First-principles data

Formula & Symmetry & System & Theory & Remark & Result & expt. \\
\hline
TlIrS$_2$ & #194 & - & r2SCAN meta-GGA & - & Voigt–Reuss–Hill shear modulus 30.15 GPa; aggregate Young's modulus Y (VRH) 80.04 GPa; elastic stiffness constant C$_{11}$ 159.0 GPa; elastic stiffness constant C$_{12}$ 63.62 GPa; elastic stiffness constant C$_{13}$ 52.33 GPa; elastic stiffness constant C$_{33}$ 83.38 GPa & - \\
Ni$_5$AgCu$_4$Sn$_2$ & #8 & - & DFT (PBEsol) & - & ΔE$_f$ -0.03 eV atom⁻¹ & - \\
In$_4$SnC$_2$Te & #187 & - & r2SCAN meta-GGA & - & ρ 7.512 g/cm3; mean nearest-neighbor separation 2.591 Å; lattice parameter a 3.600 Å; unit cell dimension c 14.37 Å; mean distance between the tellurium site and the 6 closest atoms 3.123 Å & - \\
K$_2$SrZn$_2$Se$_3$S & #1 & P1-ordered, unlike-pair fraction 44% & HSE06 hybrid DFT & - & energy per atom referenced to the Cm atomic arrangement -5.838 meV atom⁻¹ & - \\
NbV$_3$Ge$_8$ & #71 & - & PET-OMat-S (machine-learned potential) & - & average volume per atom 15.4 Å^3/atom & - \\
ordered Sr$_{0.75}$Ca$_{0.25}$Ag$_2$ & #5 & - & DFT (PBEsol) & - & calculated energy band gap 0.00 eV & - \\
LaY$_2$Co$_2$B$_2$O$_3$ & #139 & (001) in-plane biaxial strain of -0.5% & r2SCAN meta-GGA & - & strain along the (001) plane normal 0.583 % & - \\
Fr$_2$NiF$_6$ & #225 & ε$_{biax}$ = +1.5% in the (001) plane, all other strains zero & HSE06 hybrid DFT & - & mean nearest-neighbor separation 2.122 Å; shortest center-to-vertex distance in the F coordination polyhedron 1.779 Å; d$_{max}$ from F to its first coordination shell 1.780 Å & - \\
ZnNiPd$_6$ & #123 & - & MACE-MPA-0 (machine-learned potential) & - & average volume per atom 14.7 Å^3/atom & - \\
C$_3$I$_3$As$_3$ & #167 & pressure: 3 GPa & SOGGA & - & effective mass of electrons 0.54 m_0 & - \\
TiAu2In & P4/mmm & - & HSE06 hybrid DFT & without LO-TO splitting & highest phonon wavenumber at q = 0 (without LO–TO splitting) 222 cm^-1 & - \\
B-tantala & #15 & uniaxially strained by -4.5% along [100] & DFT (PBEsol) & - & effective mass of electrons 1.23 m_0 & - \\
ordered AuI$_2$Br$_{0.5}$Cl$_{0.5}$ & #6 & using the Cu$_2$I$_4$BrCl cell parameters & HSE06 hybrid DFT & - & calculated lowest direct band-gap energy E$_{dir}$ 1.867 eV & - \\
aluminium niobate & #63 & using the AlVO$_4$ cell parameters & GW (G0W0@r2SCAN) & - & calculated energy band gap 5.79 eV & - \\
BeHg$_4$S$_5$ & #160 & - & DFT (PBEsol) & - & average volume per atom 23.1 Å^3/atom & - \\
delafossite PdCoO2 & R-3m & +1.5% shear strain between [1-100] and [0001] & HSE12s & - & calculated energy band gap 0.00 eV & unstrained PdCoO2 (delafossite, R-3m): band gap = 0 eV (metallic, no gap) \\
lithium orthovanadate & #139 & - & HSE06 hybrid DFT & - & ΔE$_f$ -2.24 eV atom⁻¹ & - \\
Na$_3$MnCl$_5$ & #140 & - & HISS & - & calculated energy band gap 5.59 eV & - \\
Ag$_2$CdGeTe$_3$S & #8 & Cm-ordered, unlike-pair fraction 50% & DFT-LDA & doubtful: it includes the strain energy of another functional's geometry & ΔE$_f$ -0.07 eV atom⁻¹ & - \\
Ba$_2$SrScTi$_2$O$_9$ & #164 & - & DFT-LDA & - & density of states within about 0.4 eV of the Fermi energy 0.505 states/eV per atom & - \\
MnRhCoGe & #216 & uniaxially strained by +2% along [111] & HSE06 hybrid DFT & - & calculated energy band gap 0.00 eV & - \\
C$_9$H$_8$BrNO$_2$ & #2 & pressure: 4 GPa & r2SCAN+D4 & - & hole eff. mass (directional harmonic avg.) 0.922 m_0 & - \\
Pb$_7$S$_2$Se$_2$Te$_3$ & #166 & - & MACE-MPA-0 (machine-learned potential) & - & ΔE$_f$ -0.49 eV atom⁻¹ & - \\
YRu$_4$Si$_6$ & #121 & - & PET-OMat-S (machine-learned potential) & - & average volume per atom 16.3 Å^3/atom & - \\